* rhombohedral CoPd3 (R-3m), pressurized to 15 GPa: PBEsol (remark: doubtful) magnetocrystalline anisotropy (positive for an easy axis) 0.177 meV/atom, magnetocrystalline anisotropy per volume (positive for an easy axis) 2.199 MJ/m³; vs expt.: Co0.25Pd0.75 (alloy, Fm-3m): magnetic anisotropy constant = 0.07 MJ/m³ (perpendicular film anisotropy Ku = MsHk/2, 50 nm sputtered film on MgO seed, nominal composition, approximate)
* orthorhombic BaPd (Pnma): SevenNet-l3i5 (machine-learned potential) formation energy -0.56 eV/atom
* trigonal Sr3Mg2Cu2As4 (P-3m1): BEEF-vdW hole mass (harmonic mean over directions) 0.091 m_e
* tetragonal Pb2GeO4 (I4/mmm): LDA mean electron effective mass 0.26 m_e
* rhombohedral Pt2NiTi3 (R3m): r²SCAN density of states within about 0.2 eV of the Fermi level 1.026 states/eV per atom
* Sr2TeI2 (R-3m): r²SCAN+D3(BJ) volume 42.2 Å³/atom
* Hg7Se5Te2 (R3m), -1.5% biaxial strain in the (0001) plane: PET-OMAD-S+D3(BJ) (machine-learned potential) volume 29.0 Å³/atom
* monoclinic Ta2Se3 (P2_1/m), (100) plane strained biaxially by +1.5%: MS-PBEl theoretical band gap 0.00 eV
* tetragonal UBiTe (P4/nmm), (001) plane strained biaxially by +3%: r²SCAN net magnetic moment 0.93 μB/atom; vs expt.: unstrained UBiTe (P4/nmm): saturation moment per atom = 0.7333 μB (single crystal, along c, 2 K, VSM magnetisation against field)
* GaAl2B5N8 (P3m1): r²SCAN+D3(BJ)-ATM (remark: doubtful: the average over energy may be far from the value at the Fermi level itself, and can even change the other way) density of states within about 0.4 eV of the Fermi level 0.062 states/eV per atom
* cubic Fe7Cu (Fm-3m): EAM (force field) longitudinal speed of sound in a polycrystal 4.339 km/s, transverse speed of sound in a polycrystal 1.936 km/s, elastic Debye temperature 284.6 K
* Sc3Co4Hg (R-3m): TPSS density of states within about 0.2 eV of the Fermi level 0.559 states/eV per atom
* La2LuNi9 (R-3m): SOGGA (remark: doubtful: it includes the strain energy of another functional's geometry) formation energy -0.33 eV/atom
* YSi2 (P6/mmm): r²SCAN formation energy -0.56 eV/atom
* tetragonal Fe3B2 (P4/mbm): PBEsol density of states within about 0.2 eV of the Fermi level 0.830 states/eV per atom, spin polarisation near the Fermi level -25.52 %, shear modulus (Hill average) 138.5 GPa, Young's modulus (Hill average) 352.6 GPa, elastic constant C11 427.4 GPa, elastic constant C12 165.7 GPa
* MnCoFe2 (P4/mmm), -0.75% uniaxial strain along [001]: PBEsol volume 10.8 Å³/atom